First-principles data

| Compound | Symmetry | System | observed | Functional | Remark | Result |
|---|---|---|---|---|---|---|
| cubic AuS | Fm-3m, No. 225 | - | - | TPSS | doubtful: it includes the strain energy of another functional's geometry | relative total energy (P21/c phase taken as zero) 204.5 meV per atom |
| monoclinic Cu2SiS3 | Cc, No. 9 | at 10 gigapascals | Cu2SiS3 (Cc) at ambient pressure: band gap 2.56 eV (powder) | r2SCAN0 | - | calculated bandgap 3.48 eV |
| orthorhombic WNiRu | Cmmm, No. 65 | - | - | PBEsol | - | electronic DOS in a window of about ±0.2 eV centered on the Fermi energy 1.048 states/eV per atom |
| cubic MnIrCoSn | F-43m, No. 216 | - | - | PBEsol+SOC | - | calculated bandgap 0.00 eV |